{"compound": "Sn3GeS2Se6", "space_group": "P-3m1", "system": "+0.8% biaxial strain in the (0001) plane", "method": "PBE+D3(BJ)", "lattice constant a [Å]": 3.772, "lattice constant c [Å]": 23.47, "density [g/cm³]": 5.551, "mean distance to the nearest neighbour [Å]": 2.665, "shortest distance from Se to its first shell of neighbours [Å]": 2.625, "longest distance from Se to its first shell of neighbours [Å]": 2.714}
{"compound": "Ga2SeS", "space_group": "P-6m2", "method": "PBE+D3(BJ)", "lattice constant a [Å]": 3.682, "lattice constant c [Å]": 15.61, "density [g/cm³]": 4.538, "mean distance to the nearest neighbour [Å]": 2.407}
{"compound": "Ruddlesden–Popper Co2Sr3O5Cl2", "method": "rev-vdW-DF2", "lattice constant a [Å]": 3.833, "lattice constant c [Å]": 24.12, "density [g/cm³]": 4.982, "mean distance to the nearest neighbour [Å]": 2.244, "expt.": "a = 3.891, c = 23.875 Å (diffraction)"}
{"compound": "Zn2CdMgO4", "space_group": "Cm", "method": "DFT-PBEsol", "lattice constant a [Å]": 12.21, "lattice constant b [Å]": 3.319, "lattice constant c [Å]": 5.768, "density [g/cm³]": 5.338, "mean distance to the nearest neighbour [Å]": 1.999, "β of the conventional cell [°]": 118.0}
{"compound": "Ni3Cu3Sn2", "space_group": "Pmm2", "system": "+1% biaxial strain in the (100) plane", "method": "DFT (r2SCAN)", "lattice constant a [Å]": 4.227, "lattice constant b [Å]": 5.430, "lattice constant c [Å]": 4.655, "density [g/cm³]": 9.390, "mean distance to the nearest neighbour [Å]": 2.584, "shortest distance from Ni to its first shell of neighbours [Å]": 2.586}
{"compound": "HfZrSrBaO6", "space_group": "Pmmm", "system": "at 5 GPa", "method": "DFT-PBEsol", "lattice constant a [Å]": 4.103, "lattice constant b [Å]": 5.806, "lattice constant c [Å]": 5.809, "density [g/cm³]": 7.087, "mean distance to the nearest neighbour [Å]": 2.216, "shortest distance from Sr to its first shell of neighbours [Å]": 2.883}
{"compound": "Ti2Hf3N5", "space_group": "C2/m", "method": "DFT-PBE", "lattice constant a [Å]": 10.42, "lattice constant b [Å]": 3.149, "lattice constant c [Å]": 7.697, "density [g/cm³]": 10.59, "mean distance to the nearest neighbour [Å]": 2.184, "β of the conventional cell [°]": 119.4}
{"compound": "LiSrV2F11", "space_group": "I4/m", "method": "PBE+U", "lattice constant a [Å]": 7.918, "lattice constant c [Å]": 10.77}
{"compound": "ZrBaO2Cl2", "space_group": "P4mm", "system": "at 8 GPa", "method": "DFT-PBEsol", "lattice constant a [Å]": 3.743, "lattice constant c [Å]": 7.052, "density [g/cm³]": 5.572, "mean distance to the nearest neighbour [Å]": 2.436, "shortest distance from Zr to its first shell of neighbours [Å]": 2.067, "longest distance from Zr to its first shell of neighbours [Å]": 2.067}
{"compound": "Ti4WC5", "space_group": "R-3m", "system": "+2.4% uniaxial strain along [0001]", "method": "DFT-PBE", "lattice constant a [Å]": 3.049, "lattice constant c [Å]": 38.63, "density [g/cm³]": 6.972, "mean distance to the nearest neighbour [Å]": 2.172, "shortest distance from Ti to its first shell of neighbours [Å]": 2.163, "longest distance from Ti to its first shell of neighbours [Å]": 2.198}
{"compound": "AgAuMg6", "space_group": "P4/mmm", "system": "P4/mmm order with 33% unlike pairs", "method": "DFT-PBEsol", "lattice constant a [Å]": 4.271, "lattice constant c [Å]": 8.394, "density [g/cm³]": 4.888, "mean distance to the nearest neighbour [Å]": 2.978}
{"compound": "YBiV2O8", "space_group": "I-4m2", "method": "PBE+U", "lattice constant a [Å]": 7.311, "lattice constant c [Å]": 6.429}
{"compound": "Nd2O2Se", "space_group": "P-3m1", "system": "-1% biaxial strain in the (0001) plane", "method": "DFT-PBE", "lattice constant a [Å]": 3.953, "lattice constant c [Å]": 7.051, "density [g/cm³]": 6.952, "mean distance to the nearest neighbour [Å]": 2.491, "shortest distance from O to its first shell of neighbours [Å]": 2.347, "longest distance from O to its first shell of neighbours [Å]": 2.362, "expt.": "unstrained Nd2O2Se (P-3m1): a = 3.975, c = 6.985 Å (diffraction)"}
{"compound": "spinel zinc indate", "space_group": "Fd-3m", "method": "DFT-PBE", "lattice constant a [Å]": 9.054, "density [g/cm³]": 6.426, "mean distance to the nearest neighbour [Å]": 2.100, "shortest distance from O to its first shell of neighbours [Å]": 2.057, "longest distance from O to its first shell of neighbours [Å]": 2.209}
{"compound": "Pb6SnSe7", "space_group": "I4/mmm", "system": "-1% uniaxial strain along [001]", "method": "DFT-PBE", "lattice constant a [Å]": 4.386, "lattice constant c [Å]": 42.94, "density [g/cm³]": 7.697, "mean distance to the nearest neighbour [Å]": 3.052, "shortest distance from Se to its first shell of neighbours [Å]": 3.007, "longest distance from Se to its first shell of neighbours [Å]": 3.107}
{"compound": "MoWGeSi3", "space_group": "Amm2", "system": "-2.25% uniaxial strain along [001]", "method": "DFT-PBE", "lattice constant a [Å]": 4.622, "lattice constant b [Å]": 4.618, "lattice constant c [Å]": 7.789, "density [g/cm³]": 8.723, "mean distance to the nearest neighbour [Å]": 2.576, "shortest distance from W to its first shell of neighbours [Å]": 2.591}
{"compound": "TcN", "space_group": "Pm-3m", "system": "at 1.5 GPa", "method": "DFT-PBE", "lattice constant a [Å]": 4.025, "density [g/cm³]": 8.548, "mean distance to the nearest neighbour [Å]": 2.013, "shortest distance from Tc to its first shell of neighbours [Å]": 2.013, "longest distance from Tc to its first shell of neighbours [Å]": 2.013, "change in volume [%]": -0.453}
{"compound": "MnFe2Co", "space_group": "P3m1", "method": "DFT-PBEsol", "lattice constant a [Å]": 2.433, "lattice constant c [Å]": 7.734, "density [g/cm³]": 9.445, "mean distance to the nearest neighbour [Å]": 2.380}
{"compound": "wurtzite InAs", "space_group": "P63mc", "system": "-0.5% biaxial strain in the (0001) plane", "method": "DFT-PBEsol", "lattice constant a [Å]": 4.267, "lattice constant c [Å]": 7.068, "density [g/cm³]": 5.655, "mean distance to the nearest neighbour [Å]": 2.622, "shortest distance from In to its first shell of neighbours [Å]": 2.622, "longest distance from In to its first shell of neighbours [Å]": 2.636, "expt.": "unstrained InAs (cubic, F-43m): density = 5.667 g/cm³ (300 K); unstrained InAs (wurtzite, P63mc): a = 4.274 Å"}
{"compound": "Sc3InN4", "space_group": "Pmm2", "system": "+1% biaxial strain in the (001) plane", "method": "DFT (r2SCAN)", "lattice constant a [Å]": 3.764, "lattice constant b [Å]": 4.598, "lattice constant c [Å]": 6.394, "density [g/cm³]": 4.588, "mean distance to the nearest neighbour [Å]": 2.137, "shortest distance from Sc to its first shell of neighbours [Å]": 2.093}
{"compound": "Ga8SeS7", "space_group": "P3m1", "system": "at 0.5 GPa", "method": "PBE+D3(BJ)", "lattice constant a [Å]": 3.619, "lattice constant c [Å]": 30.77, "density [g/cm³]": 4.096, "mean distance to the nearest neighbour [Å]": 2.368}
{"compound": "InNa5S4", "space_group": "P2_1/m", "system": "-0.75% biaxial strain in the (010) plane", "method": "DFT-PBEsol", "lattice constant a [Å]": 6.650, "lattice constant b [Å]": 8.814, "lattice constant c [Å]": 7.748, "density [g/cm³]": 2.618, "mean distance to the nearest neighbour [Å]": 2.619, "shortest distance from In to its first shell of neighbours [Å]": 2.471}
{"compound": "KScPBr", "space_group": "R3m", "method": "DFT-PBE", "lattice constant a [Å]": 4.030, "lattice constant c [Å]": 23.16, "density [g/cm³]": 2.980, "mean distance to the nearest neighbour [Å]": 2.851}
{"compound": "Si7C", "space_group": "P-43m", "method": "DFT-PBEsol", "lattice constant a [Å]": 5.162, "density [g/cm³]": 2.518, "mean distance to the nearest neighbour [Å]": 2.122, "shortest distance from Si to its first shell of neighbours [Å]": 2.001, "longest distance from Si to its first shell of neighbours [Å]": 2.324}